Simulation summary

| compound | space group | case | theory | remark | result | measured |
|---|---|---|---|---|---|---|
| NbMo2CrO6 | R3, no. 146 | on the lattice of VMo2CrO6 | r2SCAN | doubtful | mean distance to the nearest neighbour 1.963 Å; mean distance from the Nb site to its 6 nearest neighbours 2.091 Å | - |
| B19 MoIr | Pmma | -2% biaxial strain in the (001) plane | HSE06 | - | lowest optical phonon at the zone centre (negative if imaginary) 95.22 cm⁻¹ | - |
| HfZrMoPt | P4mm, no. 99 | - | SevenNet-0 (machine-learned potential) | - | elastic constant C44 20.23 GPa; Poisson's ratio (Hill average) 0.450; longitudinal speed of sound in a polycrystal 4.012 km/s; transverse speed of sound in a polycrystal 1.212 km/s; elastic Debye temperature 154.8 K | - |
| In2Al3As3Sb2 | Imm2, no. 44 | - | PBEsol | - | volume 27.3 Å³/atom | - |
| Mg2Pd2Al | Immm, no. 71 | - | optB88-vdW | - | density of states within about 0.2 eV of the Fermi level 0.377 states/eV per atom | - |
| BeSe | P-3m1, no. 164 | - | rev-vdW-DF2 | - | lowest optical phonon at the zone centre (negative if imaginary) 88.49 cm⁻¹; lattice thermal conductivity along the c axis at 300 K 2.491 W/(m K) | - |
| Ca2RhAgGa | Imm2, no. 44 | - | PBEsol | - | lowest optical phonon at the zone centre (negative if imaginary) 86.97 cm⁻¹ | - |
| LiSbO2 | C2/c | - | MACE-MPA-0 (machine-learned potential) | - | energy of formation -1.75 eV/atom | - |
| Ga4As3Sb | Amm2, no. 38 | - | HSE06 | - | calculated smallest direct gap 0.604 eV | GaAs0.75Sb0.25 (alloy, F-43m): band gap = 1.08 eV (film, 300 K, photoemission) |
| Mg2BN2Br | C2/c | at 4 GPa | LDA | - | mean electronic relative permittivity 3.844; long-wavelength refractive index (mean over directions) 1.960 | - |
| GaNbO4 | P2/c, no. 13 | - | PBEsol | - | volume 10.6 Å³/atom | GaNbO4 (C2): volume = 12.59 Å³/atom (diffraction) |
| VTiTaO6 | P42nm | - | PBEsol | - | largest spin moment on one atom 1.368 μB | - |
| SrPtGe3 | I4mm, no. 107 | at 5 GPa | r2SCAN | - | lowest optical phonon at the zone centre (negative if imaginary) 97.72 cm⁻¹ | - |
| Pd3Si2 | R-3m, no. 166 | -2.4% biaxial strain in the (0001) plane | PBEsol | - | lowest optical phonon at the zone centre (negative if imaginary) 62.32 cm⁻¹ | - |
| SrBi2HfO6 | R3, no. 146 | - | WC | - | calculated smallest direct gap 3.238 eV | - |
| TaNbPd | P4/nmm | - | MACE-MPA-0 (machine-learned potential) | - | volume 17.1 Å³/atom | - |
| KNaSn2Cl6 | R3, no. 146 | - | r2SCAN | - | static permittivity 7.2 | - |
| LiBa2SbO | P4/mmm, no. 123 | - | PBEsol | - | lowest optical phonon at the zone centre (negative if imaginary) -220.4 cm⁻¹ | - |
| alpha-rhombohedral B | - | +2.4% biaxial strain in the (0001) plane, other dimensions held | MACE-MPA-0+D3(BJ) (machine-learned potential) | - | energy relative to the unstrained cell 12.40 meV/atom; mean in-plane stress, positive in tension 11.53 GPa | - |
| Cu2MnTiS2Se2 | Fmm2, no. 42 | - | HSE06 | not the ground state | energy of formation -0.88 eV/atom | - |
| BaScMg2In2 | P-3m1, no. 164 | - | PBEsol | - | phonon-limited resistivity at 300 K 51.7 μΩ cm | - |
| β-GaN | - | - | RPA@r2SCAN | - | energy of formation -0.63 eV/atom | GaN (P63mc): formation enthalpy = -37.7 kcal/mol (N2 equilibrium pressure) |
| CaZn5O6 | P31m, no. 157 | - | rigid-ion Morse (force field) | without LO-TO splitting | top optical phonon 689 cm-1 | - |
| ZrCo3B | Pm-3m | - | GAM | - | lowest optical phonon at the zone centre (negative if imaginary) 137.1 cm⁻¹ | - |